Computed values

formula & space group & case & functional & remark & result & expt. \\
\hline
triclinic Mg$_{4}$SiGe$_{3}$N$_{8}$ & P1 & - & DFT (PBEsol) & doubtful & hole effective mass (harmonic mean over directions) 2.019 m0 & - \\
In3GaSe4 & P3m1 & +2% uniaxial strain along [11-20] & PBE+D3(BJ) & - & ⟨ε$_{⊥}$⟩ -0.499 % & - \\
trigonal NiFe & P3m1 & - & SCAN & - & D(E) averaged from about 0.2 eV below to about 0.2 eV above E$_{F}$ 0.823 states/eV per atom; spin polarization around the Fermi energy -66.41 %; largest atomic spin magnetic moment 2.806 μ_B & Fe0.5Ni0.5 (alloy, Fm-3m): ordered moment = 2.6 μB (for Fe, neutron diffraction and magnetometry) \\
monoclinic In$_{2}$AsPO$_{8}$ & C2 & - & PBE0@PBE & - & calculated electronic band gap 4.58 eV & - \\
AgCuAs2S2 & Pmn21 & -0.5% biaxial strain in the (001) plane & MACE-MPA-0 (machine-learned potential) & - & strain energy per atom 0.145 meV per atom; mean in-plane normal stress in the tension-positive convention -0.210 GPa & - \\
monoclinic Ni$_{2}$Co$_{2}$SiGe$_{3}$ & Pm & -3% strain along [010], no Poisson relaxation & DFT-LDA & - & D(E) averaged from about 0.2 eV below to about 0.2 eV above E$_{F}$ 0.357 states/eV per atom; strain energy per atom 6.787 meV per atom; stress along the uniaxial loading direction (positive for tension) -6.320 GPa & - \\
tetragonal TaSc & P4/mmm & - & DFT (PBE) & without LO-TO splitting & maximum zone-center phonon frequency (no LO-TO splitting) 137 cm⁻¹ & - \\
rhombohedral BiAuAsI & R3m & - & SevenNet-0+D3(BJ) (machine-learned potential) & without LO-TO splitting & maximum zone-center phonon frequency (no LO-TO splitting) 250 cm⁻¹ & - \\
tetragonal TiYSi & P4/nmm & - & WC+SOC & - & D(E) averaged from about 0.2 eV below to about 0.2 eV above E$_{F}$ 1.071 states/eV per atom & - \\
monoclinic GeSi$_{2}$N$_{4}$ & Pm & biaxially strained by -3% in the (100) plane, cell otherwise fixed & DFT (PBEsol) & - & hole effective mass (harmonic mean over directions) 1.288 m0; strain energy per atom 34.85 meV per atom; mean in-plane normal stress in the tension-positive convention -17.75 GPa & - \\
cubic Ca$_{2}$Si & - & - & BLYP+D3(BJ) & - & Voigt–Reuss–Hill shear modulus 25.98 GPa; isotropic Young's modulus in the Voigt–Reuss–Hill (VRH) scheme 64.68 GPa; C11 88.38 GPa; C12 19.15 GPa; C44 21.41 GPa & - \\
orthorhombic Ti$_{2}$ZrHfSi$_{4}$ & Pmmm & - & DFT (PBEsol) & - & a 3.739 Å; cell length b 4.438 Å; unit cell dimension c 7.599 Å; crystal density 6.292 g/cm^3; average nearest-neighbor distance ⟨d$_{NN}$⟩ 2.630 Å & - \\
tetragonal TaHfRu$_{4}$Si$_{4}$ & P4/mmm & - & r2SCAN meta-GGA & - & average volume per atom 15.1 Å³ per atom & - \\
orthorhombic PdRbCsBr$_{5}$Cl & Imm2 & - & DFT-LDA & doubtful & hole effective mass (harmonic mean over directions) 1.120 m0 & - \\
monoclinic Ga$_{3}$In$_{2}$As$_{5}$ & C2 & -1.2% uniaxial strain parallel to [100] & SevenNet-l3i5 (machine-learned potential) & - & strain energy per atom 0.768 meV per atom; stress along the uniaxial loading direction (positive for tension) -0.780 GPa & - \\
YGa3 & Pm-3m & on the lattice of ScGa3 & r2SCAN meta-GGA & doubtful & lowest Γ-point phonon frequency excluding acoustic modes (imaginary reported as negative) 97.44 cm⁻¹ & - \\
tetragonal CuNi & I4$_{1}$/amd & - & r2SCAN meta-GGA & - & ⟨v$_{F}$⟩ 2.059 10⁵ m/s & - \\
GeSi3O8 & C2/m & +2.25% biaxial strain in the (010) plane, other dimensions held & DFT (PBE) & - & hole effective mass (harmonic mean over directions) 1.402 m0 & - \\
Zr2PtNi & P4/mmm & - & r2SCAN meta-GGA & doubtful: it includes the strain energy of another functional's geometry & heat of formation -0.66 eV atom⁻¹ & - \\
α-GaPO4 & P3121 & - & WC & - & calculated lowest direct band-gap energy E$_{dir}$ 4.853 eV & band gap = 7.1 eV \\
orthorhombic Sb$_{3}$InO$_{4}$Se$_{2}$ & Amm2 & at p = 8 GPa & revPBE & - & calculated electronic band gap 0.00 eV & - \\
orthorhombic Zr$_{3}$HfS$_{8}$ & Amm2 & - & r2SCAN meta-GGA & - & hole effective mass (harmonic mean over directions) 0.431 m0 & - \\
Sr2GaTaO6 & Fm-3m & +3% biaxial strain in the (110) plane & DFT (PBE) & - & calculated electronic band gap 3.78 eV & - \\
tetragonal AlGa$_{7}$P$_{8}$ & P$\bar{4}$m2 & -2.4% (001) biaxial strain & MACE-MPA-0 (machine-learned potential) & - & average volume per atom 20.3 Å³ per atom & - \\
tetragonal NiFe$_{2}$Ru & P4/mmm & at p = 20 GPa & DFT (PBE) & - & average volume per atom 11.1 Å³ per atom & - \\
monoclinic MoSSe & Cm & at p = 2 GPa & HSE06@PBE & - & calculated lowest direct band-gap energy E$_{dir}$ 1.580 eV & - \\
orthorhombic SnSi$_{2}$Ge$_{3}$ & Imm2 & -1% uniaxial strain parallel to [001] & SevenNet-0 (machine-learned potential) & - & lowest Γ-point phonon frequency excluding acoustic modes (imaginary reported as negative) 66.01 cm⁻¹ & - \\
CdHg5S6 & Pm & - & PET-OMat-S (machine-learned potential) & - & average volume per atom 26.8 Å³ per atom & - \\
monoclinic VAg$_{3}$O$_{4}$ & C2/c & - & PBE+U & - & heat of formation -1.25 eV atom⁻¹ & - \\
tetragonal NiK$_{2}$Cl$_{4}$ & P4/mmm & - & HSE06 hybrid DFT & - & calculated electronic band gap 3.45 eV & - \\
rhombohedral FeBi$_{2}$LaO$_{6}$ & R3 & - & DFT (PBEsol) & doubtful & unit cell dimension c 14.57 Å & - \\
tetragonal SnCdCu$_{2}$Te$_{4}$ & I$\bar{4}$2m & - & DFT (PBE) & - & average volume per atom 31.2 Å³ per atom & - \\